Calculations on Sn$_{2}$Si$_{7}$C [R3m, no. 160] with DFT-LDA yield a calculated band gap of 0.00 eV.
With HISS, we obtain for GeTiO$_{3}$ [R$\bar{3}$, no. 148] a calculated band gap of 2.55 eV.
With hybrid DFT (HSE06), we obtain for Ti$_{3}$TaSi$_{2}$Ge$_{2}$ [Pmmm, no. 47] a calculated band gap of 0.00 eV.
Calculations on NbNi2Al [P4/mmm] with DFT-LDA yield a calculated band gap of 0.00 eV. Experiment gives NbNi2Al (Fm-3m) a band gap of 0 eV (a metal, no gap).